B2 TiFe was studied in DFT-PBEsol, where its B_0 equals 211 GPa. columbite-type nickel niobate was studied in PBE0, where its enthalpy of formation equals -2.53 eV/atom. Within r²SCAN-L, CsCdAuS2 (space group No. 67) is found to have a volume per atom of 28.8 Å^3/atom. In the lab, it shows a volume of 27.93 Å³/atom (diffraction). Pd (space group Fm-3m) was studied in optB88-vdW, where its unit-cell parameter a equals 3.941 angstrom. In the lab, it shows a = 3.89 Å (fcc). β-NaFeO2-type lithium thioindate was studied in DFT-PBEsol, where its unit-cell parameter a equals 6.894 angstrom, its b lattice parameter equals 8.040 angstrom and its lattice parameter c equals 6.485 angstrom. When LiInS2 (Pna21) is measured, a = 6.887, b = 8.05, c = 6.474 Å (diffraction, on the paper's own axes). Na2Ti2Sb2O (space group No. 139) was studied in DFT (LDA), where its enthalpy of formation equals -1.22 eV/atom. zinc-blende gallium arsenide (space group No. 216) was studied in DFT-r2SCAN, where its unit-cell parameter a equals 5.666 angstrom. As measured, it has a = 5.653 Å (zincblende, 300 K). La3CuO2S3 (space group Pnma) was studied in r²SCANh, where its calculated band gap equals 1.83 eV. rhombohedral bismuth telluride was studied in HSE06+D3, where its elastic stiffness constant C33 equals 54.8 GPa, its elastic stiffness constant C44 equals 37.5 GPa and its elastic stiffness constant C66 equals 32.2 GPa. As measured, it has a C33 of 52 GPa (Brillouin scattering near the c axis), a C44 of 27.38 GPa (single crystal, 300 K) and a C66 of 23.35 GPa (single crystal, 300 K, sound velocity). NdPt2 (space group Fd-3m) was studied in SCAN, where its volume per atom equals 18.9 Å^3/atom. Measurements on it find a volume of 18.98 Å³/atom (diffraction). Within BEEF-vdW, LuCo3B2 (space group No. 191) is found to have a volume per atom of 10.8 Å^3/atom. Experimentally, it has a volume of 10.77 Å³/atom (diffraction). sillenite-type bismuth silicon oxide was studied in DFT-PBEsol, where its B_0 equals 63 GPa. Measurements on it find a bulk modulus of 63 GPa (powder, synchrotron X-ray diffraction under pressure). Within r²SCAN+D4, ZnAs2 (space group P21/c) is found to have a unit-cell parameter a of 9.239 angstrom, a b lattice parameter of 7.653 angstrom, a lattice parameter c of 7.980 angstrom and a unit cell parameter beta of 102.48 deg. Experiment gives it a = 9.287, b = 7.691, c = 8.01 Å (X-ray diffraction, on the paper's own axes). NdPO4 (space group P21/c) was studied in DFT-PBE, where its B_0 equals 111 GPa. When it is measured, the bulk modulus is 127 GPa (polycrystal). Within rev-vdW-DF2, GdScS3 (space group No. 62) is found to have a site-resolved spin magnetic moment of Gd of 6.89 Bohr magnetons. Within RPBE, sodium bromate (NaBrO3) (space group No. 198) is found to have a high-frequency relative permittivity of 2.47.